How well do first-principles methods describe body-centered tetragonal NbO2 (I41/a)?

### Lattice constant a
| source | value | notes |
|---|---|---|
| rev-vdW-DF2 | 13.71 Å | calculated |
| vdW-DF-cx | 13.66 Å | calculated |
| HSE | 13.71 Å | calculated |
| revPBE+D3 | 13.69 Å | calculated |
| GGA-PBEsol | 13.63 Å | calculated |
| PBE0 | 13.72 Å | calculated |
| HSEsol | 13.62 Å | calculated |
| r²SCAN | 13.72 Å | calculated |
| optB88-vdW | 13.75 Å | calculated |
| GGA-PBE | 13.79 Å | calculated |
| LAK | 13.84 Å | calculated |
| BLYP | 13.92 Å | calculated |
| DFT-LDA | 13.51 Å | calculated |
| r²SCANh | 13.71 Å | calculated |
| experiment | 13.66 Å | diffraction |
| experiment | 13.696 Å | diffraction |
| experiment | 13.7 Å | low-temperature tetragonal, 298 K |
| experiment | 13.71 Å | tetragonal, superstructure cell of rutile type |

### Electronic dielectric constant
| source | value | notes |
|---|---|---|
| r²SCAN, on the r²SCAN+D4 structure | 9.83 | calculated |
| DFT-LDA | 15.6 | calculated |
| r²SCAN with independent particles and HSE06's gap, on the r²SCAN structure | 8.36 | calculated |
| r²SCAN with independent particles and G0W0's gap, on the r²SCAN structure | 8.83 | calculated |
| GGA-PBE | 12.8 | calculated |
| r²SCANh | 7.48 | calculated |
| GGA-PBEsol | 14.5 | calculated |
| B3LYP | 6.88 | calculated |
| r²SCAN | 9.74 | calculated |
| BLYP | 12.1 | calculated |
| PBE0 | 6.68 | calculated |
| RPBE | 11.6 | calculated |
| r²SCAN shifted to the HSE06 gap | 8.37 | calculated |
| revPBE+D3 | 12.6 | calculated |
| experiment | 7.4 | low-temperature tetragonal, along c, 298 K, IR reflectance oscillator fit |
| experiment | 7.2 | low-temperature phase (distorted rutile), in the basal plane, 298 K, IR reflectance oscillator fit |